Simulation summary

Experiment gives C2H6N2O (P212121) a volume of 8.86 Å³/atom (8 K, diffraction). Within r²SCAN+rVV10, C2H6N2O [P212121] is found to have a mean atomic volume of 8.4 Å3/atom.

Co2PdTi3 [P4/mmm] was studied in DFT (r2SCAN), where its reflectivity at 450 nm equals 50 %, its reflectivity at 550 nm equals 44 %, its reflectivity at 633 nm equals 46 % and its reflectivity at 650 nm equals 46 %.